1. CoWP (010) (Pnma), 5.6 Å film: BLYP (remark: doubtful: it includes the strain energy of another functional's geometry) surface energy 1.86 J/m²
2. Al2GaP2As (11-20) (P3m1), 5.9 Å film: PBE0@PBE ionization potential 6.28 eV
3. HfTiNb2O8 (Cm): SevenNet-l3i5 (machine-learned potential) volume 13.0 Å³ per atom
4. HgZnS2O8 (Pm): SevenNet-l3i5 (machine-learned potential) highest zone-centre vibration of the computed cell 1099 cm⁻¹
5. GaAl3N4 (Cm), Si_Ga defect (site 1 of 2), 1 in 4: PET-OMat-S (machine-learned potential) substitution energy -0.63 eV
6. GaAl2N2As (I-4m2), (100) surface, 5.1 Å film: DFT-r2SCAN density of states within about 0.2 eV of the Fermi level 0.144 states/eV per atom
7. WSSe (R3m), freestanding sheet, 2 layers: HSEsol theoretical smallest direct gap 1.542 eV [lab value: WSSe (alloy, P63/mmc): optical gap 1.77 eV (1 layer, micro-photoluminescence peak)]
8. HfZrO4 (010) (Pc), 10.1 Å film: SevenNet-l3i5+D3(BJ) (machine-learned potential) surface energy 2.02 J/m²
9. Bi2Sb2S3Te3 (Cm), neutral V_Bi defect (next to 6 S), 30-atom cell: DFT (LDA) theoretical gap between filled and empty levels 0.000 eV
10. In4Sb3As (I-42m): DFT-PBE theoretical band gap 0.00 eV
11. Sn3S2Se4, Bi_Sn defect (next to 3 S and 3 Se) in a sheet, 1 in 9: SevenNet-0 (machine-learned potential) substitution energy 0.54 eV
12. ZnSiPAs (11-20) (R3m), 9.7 Å film: PBE+D3 (remark: doubtful: it includes the strain energy of another functional's geometry) surface energy 0.62 J/m²
13. Ge2ZrTiO8 (I-4): DFT-PBEsol (remark: doubtful) hole mass (harmonic mean over directions) 1.530 m_e
14. In2GaN3 (P3m1), neutral In_Ga defect (site 2 of 2), 36-atom cell: DFT-PBEsol mean outward shift of the defect site's first shell of neighbours 0.158 Å, largest shift of a host atom 0.164 Å
15. TaS2 (R-3m), sheet, 3 layers: PBE+D3(BJ) cleavage energy 0.56 J/m²
16. W2MoGe2Si4 (100) (Fmm2), 9.2 Å film: rev-vdW-DF2 density of states within about 0.2 eV of the Fermi level 0.586 states/eV per atom
17. MgNi2O4 (I41/a), Ag_Mg defect, 1 in 4: DFT-PBE net spin moment of the cell 7 μB, largest spin moment on one atom 0.690 μB
18. SnGeSeTe (R3m), (11-20) surface, 4.2 Å film: DFT-PBEsol theoretical band gap 0.80 eV
19. Ga12TeS5Se6 (P31m): PET-OMAD-S+D3(BJ) (machine-learned potential) bulk modulus 37 GPa
20. ScInN2 (Pmmn): DFT (LDA) energy of formation -1.14 eV per atom
21. Co (Fm-3m), (111) surface, 10.0 Å film: DFT (LDA) net moment 1.64 μB per atom
22. IrO2 (P42/mnm), (100) surface, 9.0 Å film: DFT-PBE density of states within about 0.2 eV of the Fermi level 0.707 states/eV per atom
23. Ti4Si3Ge (P2/m), neutral V_Si defect (site 2 of 3), 32-atom cell: DFT-PBEsol density of states within about 0.4 eV of the Fermi level 0.681 states/eV per atom
24. InGaAs2, (100) surface slab, about 12 Å thick ({11-20} on the underlying hexagonal axes): DFT-PBEsol lattice constant a 6.803 Å, lattice constant b 7.207 Å, mean distance to the nearest neighbour 2.485 Å, height between the outermost atoms 11.11 Å